## CaZrPt2Pb (space group Cmmm), at 2 GPa
DFT-PBEsol results
remark: doubtful: the k-mesh, or the interpolation on it, may be too coarse
density of states N(E) averaged over approximately EF ± 0.2 eV: 0.495 states/eV per atom

## GeSe, free-standing 2D crystal, +4.8% uniaxial strain along a shortest lattice vector
DFT (LDA) results
strain-induced change in total energy: 12.14 meV/atom
σ2D (uniaxial, tensile positive): 2.010 N/m

## ordered Sr0.5Ca0.5ZrO3 (space group I-42m, tetragonal)
MACE-MPA-0 (machine-learned potential) results
lowest zone-center optical phonon frequency (negative if imaginary): -134.9 1/cm

## β-CdH2O2
r2SCAN+rVV10 results
electron effective mass: 0.33 m_0

## L10 GaTi
DFT-PBE results
density of states N(E) averaged over approximately EF ± 0.2 eV: 0.734 states/eV per atom
avg. Fermi velocity vF: 4.135 10⁵ m/s

## ZnPbS2 (space group P3m1, trigonal)
DFT-PBEsol results
atomic volume: 25.4 Å^3/atom

## Hf2CaSnO6 (space group Amm2, orthorhombic), on the lattice of SnSrHf2O6
HSE06@PBE results
calculated bandgap energy: 4.35 eV

## Cs (space group Im-3m), -1.5% biaxial strain in the (111) plane
PBE+SOC results
density of states N(E) averaged over approximately EF ± 0.2 eV: 0.926 states/eV per atom
avg. Fermi velocity vF: 6.706 10⁵ m/s
strain-induced change in total energy: 1.270 meV/atom
⟨σ∥⟩ (tension positive): -0.200 GPa

## MgSnO2 (space group P4mm, tetragonal), at 4 GPa
RPBE+D3 results
calculated bandgap energy: 0.95 eV

## ordered In0.25Ga0.75Te (space group P3m1, trigonal), +1.5% uniaxial strain along [1-100]
rVV10 results
strain-induced change in total energy: 1.161 meV/atom
uniaxial stress σ (positive in tension): 0.746 GPa

## alpha-quartz GeO2 (space group P3_221, trigonal)
DFT-r2SCAN results
atomic volume: 13.7 Å^3/atom
experiment: volume 13.53 Å³/atom (diffraction)

## BaI2 (space group P-62m, hexagonal)
revPBE+D3(BJ) results
calculated Eg (direct): 3.044 eV

## Au4BN2Cl (space group P4/mmm)
PET-OMAD-S (machine-learned potential) results
elastic stiffness c11: 133.3 GPa
elastic stiffness c12: 116.2 GPa
elastic stiffness c13: 97.55 GPa
elastic stiffness c33: 162.2 GPa
elastic stiffness c44: -6.00 GPa

## AgZn2InSe4 (space group Cm)
DFT-r2SCAN results
atomic volume: 25.3 Å^3/atom

## ordered Hf0.5Zr0.5Se2 (space group P2_1/c, monoclinic)
PET-OMAD-S (machine-learned potential) results
E − E(P-4m2): -154.6 meV/atom

## GaAl3AsSb3 (space group Cm)
PBE+D3(BJ) results
direction-averaged hole mass mh (harmonic mean): 0.138 m_0